hexagonal CuPt (P-6m2) / r²SCAN / cell volume per atom 13.7 Å3/atom
cubic KNa3F4 (Pm-3m) / optB88-vdW / cell volume per atom 14.8 Å3/atom
NbFeSb (F-43m) / GGA-PBEsol / cell volume per atom 17.0 Å3/atom
tetragonal NiOsAl2 (P4/mmm) / rSCAN / cell volume per atom 12.7 Å3/atom
wurtzite CdTe (P63mc) / GGA-PBEsol / cell volume per atom 34.2 Å3/atom; vs observed: CdTe (F-43m): volume = 34.01 Å³/atom (diffraction)
trigonal Rb2PtC2 (P-3m1) / GGA-PBEsol / cell volume per atom 25.7 Å3/atom; vs observed: volume = 26.08 Å³/atom (diffraction)
NaZnSb (P4/nmm) / GGA-PBEsol / cell volume per atom 23.8 Å3/atom; vs observed: volume = 24.61 Å³/atom (diffraction)
zinc-blende BAs, -1.2% (110) biaxial strain / GFN1-xTB (tight binding) / cell volume per atom 12.8 Å3/atom; vs observed: unstrained BAs (F-43m): volume = 13.63 Å³/atom (diffraction)
tetragonal ScAlN2 (P-4m2), +1% (001) biaxial strain / GGA-PBE / cell volume per atom 12.7 Å3/atom
rhombohedral SnSi3 (R3m) / GFN1-xTB (tight binding) / cell volume per atom 24.1 Å3/atom
tetragonal NaAlSi (P4/nmm), +1% (001) biaxial strain / PBE+D3(BJ) / cell volume per atom 20.3 Å3/atom; vs observed: unstrained NaAlSi (P4/nmm): volume = 21.03 Å³/atom (diffraction)
cubic PtCu2Al (Fm-3m) / PW91 / cell volume per atom 13.6 Å3/atom
trigonal Al2PSb (P3m1), -3% (0001) biaxial strain / GGA-PBEsol / cell volume per atom 23.5 Å3/atom
fcc Ag, pressure: 9 GPa / LDA / cell volume per atom 15.2 Å3/atom; vs observed: Ag (Fm-3m) at ambient pressure: volume = 17.05 Å³/atom (293 K, diffraction)
zinc-blende ZnSe (F-43m) / GGA-PBE / cell volume per atom 23.6 Å3/atom; vs observed: volume = 22.55 Å³/atom (diffraction)
rhombohedral GeSe / PW91 / cell volume per atom 23.5 Å3/atom; vs observed: GeSe (Pnma): volume = 22.57 Å³/atom (diffraction)
tetragonal Zr2CN (P4/mmm) / PET-OMAD-S (machine-learned potential) / cell volume per atom 12.2 Å3/atom
cubic Au2S (Pn-3m) / PET-OMat-S (machine-learned potential) / cell volume per atom 25.0 Å3/atom; vs observed: volume = 21.09 Å³/atom (diffraction)
orthorhombic TiMo3 (Cmmm) / r²SCAN / cell volume per atom 15.7 Å3/atom
cubic AuI (F-43m) / PET-OMAD-S+D3(BJ) (machine-learned potential) / cell volume per atom 31.2 Å3/atom; vs observed: AuI (P42/ncm): volume = 32.48 Å³/atom (diffraction)
cubic YAu2Sn (Fm-3m) / optB88-vdW / cell volume per atom 22.1 Å3/atom
β-Sn, -1.6% (001) biaxial strain / PET-OMAD-S (machine-learned potential) / cell volume per atom 26.2 Å3/atom; vs observed: unstrained Sn (I41/amd): volume = 27.06 Å³/atom (298 K, diffraction)
hexagonal close-packed Y, -1.5% (11-20) biaxial strain / GGA-PBEsol / cell volume per atom 30.7 Å3/atom; vs observed: unstrained Y (P63/mmc): volume = 33.18 Å³/atom (diffraction)
tetragonal Ga2PAs (P-4m2) / PET-OMAD-S (machine-learned potential) / cell volume per atom 21.4 Å3/atom